Compound & Symmetry & System & Theory & Remark & Result & observed \\
\hline
indium monosulfide & Pnnm & ε_[100] = -1.5%, uniaxial & WC & - & calculated smallest direct gap 1.706 eV & unstrained InS (orthorhombic, Pnnm): smallest direct gap = 2.58 eV (single crystal, 10 K, optical absorption) \\
Bi1 I6 K1 Mg1 & P312 & (0001) plane strained biaxially by +1.5% & HSE06 & - & calculated smallest direct gap 3.614 eV; harmonic average of the effective mass of holes over crystal directions 2.897 m₀; energy relative to the unstrained structure 1.583 meV atom⁻¹; mean biaxial stress (tension positive) 0.385 GPa & - \\
Ca1 Ge2 S3 & P-3m1 & - & HISS & - & calculated smallest direct gap 1.626 eV; harmonic average of the effective mass of holes over crystal directions 0.233 m₀; VRH shear modulus G 47.49 GPa; polycrystalline Young's modulus (Hill) 115.7 GPa; elastic tensor component C$_{11}$ 126.3 GPa; elastic tensor component C$_{12}$ 32.08 GPa & - \\
Ag2 Hg1 Se3 Si1 Te1 & Cm & (010) plane strained biaxially by +0.75% & HSE12s & - & calculated smallest direct gap 0.923 eV & - \\
magnesium metagermanate & P2$_1$/m & under 2 GPa & HSE06+D3 & - & calculated smallest direct gap 5.366 eV & MgGeO3 (Pbca) at ambient pressure: optical gap = 5.68 eV (polycrystal, 295 K, diffuse reflectance) \\
Ba1 Pb2 Te3 & P-3m1 & - & HSE06 & - & calculated smallest direct gap 1.636 eV; harmonic average of the effective mass of holes over crystal directions 0.392 m₀ & - \\
ordered In$_{0.5}$Ga$_{0.5}$S$_{0.5}$Se$_{0.5}$ & Pmn2$_1$ & (001) plane strained biaxially by +2% & GW (G0W0 from PBEsol) & - & calculated smallest direct gap 2.195 eV & - \\
Ag3 P11 & Cm & (100) plane strained biaxially by -2% & LDA & - & calculated smallest direct gap 1.045 eV & - \\
tetragonal calcium titanium oxide perovskite & - & ε_[110] = +0.75%, uniaxial & HSE06 & - & calculated smallest direct gap 3.832 eV; energy relative to the unstrained structure 0.576 meV atom⁻¹; longitudinal stress in uniaxial tension (+) or compression (−) 2.175 GPa & unstrained CaTiO3 (orthorhombic perovskite, Pnma): smallest direct gap = 3.5 eV (Gamma-Gamma, approximate) \\
C3H9ISn & P21/m & - & r²SCAN+D3(BJ) & - & calculated smallest direct gap 4.451 eV & - \\
B3 Ga1 N4 & Imm2 & - & HSE06@PBE & - & calculated smallest direct gap 3.625 eV & - \\
tetragonal tungsten(VI) oxide & P4/ncc & - & HSE06 & doubtful: the cell's symmetry or starting geometry may have kept it from a lower structure & calculated smallest direct gap 1.712 eV & WO3 (P21/c): smallest direct gap = 3.5 eV (direct optical gap, photoelectrochemical) \\